Q: What does DFT-PBE give for BaSrTi2O6 (space group Amm2) (on the lattice of BaCaTi2O6)?
A: The theoretical minimum direct band gap is 2.480 eV.
In the lab, BaSrTi2O6 (alloy, Pm-3m) shows a smallest direct gap of 3.96 eV (film, optical transmittance).